Calculated properties

| Formula | Symmetry | Case | Theory | Calculated band-gap energy [eV] | experiment |
|---|---|---|---|---|---|
| Al6As7Ga | R3m, No. 160 | - | DFT-LDA | 1.37 | - |
| NbSiW | Fmmm, No. 69 | - | GGA-PBEsol | 0.00 | - |
| AlMg2Zr2 | I4/mmm, No. 139 | - | revTPSS | 0.00 | - |
| Bi4K3Mg4Rb | I4mm, No. 107 | - | HSE | 0.93 | - |
| CLu2 | P-3m1, No. 164 | - | HSE | 0.00 | - |
| Pb6SSe5 | C2/m | +1% biaxial strain in the (100) plane, other dimensions held | HSE | 0.82 | - |
| AlGa4Sb6Sc | P3m1, No. 156 | - | r²SCAN | 0.61 | - |
| HfK2O6Ta | Fm-3m, No. 225 | - | DFT-LDA | 0.00 | - |
| ScZn3InO6 | R3m | - | DFT-LDA | 1.34 | - |
| rhombohedral BN | - | - | DFT-LDA | 3.94 | optical gap = 5.95 eV (3-layer polytype, 8 K, micro-photoluminescence) |
| chalcopyrite As2SnZn | - | - | HSE | 0.68 | band gap = 0.59 eV (single crystal) |
| AsSc2Se | P6_3/mmc, No. 194 | - | HISS | 0.00 | - |
| CaMoO4 | Cmcm, No. 63 | on the lattice of SrMoO4 | MN12-SX | 5.64 | unstrained CaMoO4 (I41/a): band gap = 4.76 eV (single crystal, optical absorption edge) |
| GaN4Sc2Y | Pmm2, No. 25 | - | r²SCAN+rVV10 | 2.74 | - |
| CoCrNb | Imma, No. 74 | - | optB88-vdW | 0.00 | - |
| Hf2MoPt | P4/mmm, No. 123 | - | TM | 0.00 | - |
| K2YBiS4 | P2/m | +2.25% uniaxial strain along [100], other dimensions held | evGW0@PBEsol | 3.22 | - |
| LuRuSn | P4/nmm, No. 129 | - | HSE | 0.00 | - |
| LiMgP | R-3m, No. 166 | - | GW (G0W0 from PBEsol) | 2.39 | LiMgP (cubic MgAgAs type (C1b, half-Heusler), F-43m): band gap = 2.3 eV (powder, 300 K, UV-Vis diffuse reflectance) |
| Na3Ag3SbAs | R3m | - | RS-DDH+SOC | 0.54 | - |
| AuCs5I4 | I4/mmm, No. 139 | - | TASK | 4.99 | - |
| O7Y2Zr2 | C2/m, No. 12 | - | DD-RSH-CAM | 7.56 | - |
| CdAs2 | I4122 | -0.75% uniaxial strain along [110] | DD-r²SCANH | 0.97 | unstrained CdAs2 (tetragonal, I4122): band gap = 1.0 eV |
| GeRu | P6/mmm, No. 191 | on the lattice of FeGe | HSE | 0.00 | unstrained GeRu (B20 cubic, P213): band gap = 0.15 eV (ceramic, electrical resistivity) |
| TiZn2Si | P4/mmm | +1% biaxial strain in the (001) plane | HSEsol | 0.00 | - |
| Cu2HfMgTe4 | I-42m, No. 121 | -1% biaxial strain in the (001) plane | LC-ωPBE | 6.18 | - |
| AlF5KRb | Pmmm, No. 47 | +3% shear strain between [010] and [100] | r²SCAN | 7.29 | - |
| Al2GeS | I-42d, No. 122 | -1.5% biaxial strain in the (110) plane | HSE | 1.70 | - |
| AuHf4Ir | P4/mmm, No. 123 | - | DFT-LDA | 0.00 | - |
| LaLuO6Y2 | Pm, No. 6 | +1% uniaxial strain along [100] | HSE | 5.43 | - |
| La2PdRh3Ti4 | Amm2, No. 38 | - | HSE | 0.00 | - |
| Mg3SSe2 | Immm, No. 71 | - | r²SCAN | 2.68 | - |